We ran r2SCAN+U on rock-salt cobalt monoxide (Fm-3m) and found that its volume is 9.7 A^3/atom. Experiment gives it a volume of 9.65 Å³/atom (diffraction).